At the HSE06+D3 level, ScSCl [Pmmn] shows a bulk elastic modulus of 27 GPa.
At the Hartree-Fock level, AlHgSbSe [R3m] shows a calculated minimum vertical band gap of 5.929 eV.
According to hybrid DFT (HSE06), MnPd2In [Fm-3m] (+3% biaxial strain in the (001) plane, other dimensions held) has an average DOS within approximately ±0.2 eV of the Fermi level of 0.339 states/eV per atom, a spin polarization around the Fermi energy of -13.67 % and a maximum spin magnetic moment on a single atom of 4.545 μB. As measured, unstrained MnPd2In (Fm-3m) has an ordered moment of 4.3 μB (powder, for Mn, neutron diffraction).
At the AM05 level, copper hafnium antimonide (CuHf<sub>2</sub>Sb<sub>3</sub>) [P-4m2] (remark: doubtful: the k-mesh, or the interpolation on it, may be too coarse) shows an average DOS within approximately ±0.2 eV of the Fermi level of 0.550 states/eV per atom.
According to PET-OMAD-S (machine-learned potential), AlGa<sub>6</sub>N<sub>3</sub>Sb<sub>4</sub> [Imm2] has a wavenumber of the lowest-lying optical phonon at the Brillouin zone centre (negative if imaginary) of 16.41 cm⁻¹.
According to hybrid DFT (HSE06), the Mg-Sc-Ir compound MgSc<sub>2</sub>Ir [P4/mmm] (ε<sub>biax</sub> = -0.5% in the (110) plane) has an average DOS within approximately ±0.2 eV of the Fermi level of 0.335 states/eV per atom and a ⟨v<sub>F</sub>⟩ of 6.732 10⁵ m/s.
According to r2SCAN+D3(BJ), C<sub>6</sub>H<sub>4</sub>BrPO<sub>2</sub> [P1] (external pressure of 2 GPa) has an atomic volume of 11.7 Å^3/atom.
According to PET-MAD-S 1.6 (machine-learned potential), ordered In<sub>1.25</sub>Ga<sub>0.25</sub>Al<sub>0.5</sub>NP [Pm] has a formation energy from the elements of -0.34 eV atom⁻¹.
According to MACE-MPA-0 (machine-learned potential), Ir2CoAl4 [P4/mmm] has a shear modulus (VRH average) of 81.21 GPa, a VRH Young's modulus of 210.9 GPa, an elastic stiffness constant C<sub>11</sub> of 308.3 GPa, an elastic stiffness constant C<sub>12</sub> of 89.57 GPa, an elastic stiffness constant C<sub>13</sub> of 124.5 GPa and an elastic stiffness constant C<sub>33</sub> of 275.1 GPa.
According to DFT (r2SCAN), Ag<sub>3</sub>Cs<sub>2</sub>I<sub>2</sub>Br<sub>3</sub> [C2/m] has a formation energy from the elements of -1.12 eV atom⁻¹.
At the PET-OMat-S (machine-learned potential) level, the Y-Ir-Co compound Y<sub>2</sub>IrCo [P4/mmm] (remark: without LO-TO splitting) shows a highest phonon wavenumber at q = 0 (without LO–TO splitting) of 191 cm⁻¹.
According to DFT (PBEsol), the La-Au-Cu compound LaAuCu<sub>4</sub> [F-43m] has an atomic volume of 15.4 Å^3/atom.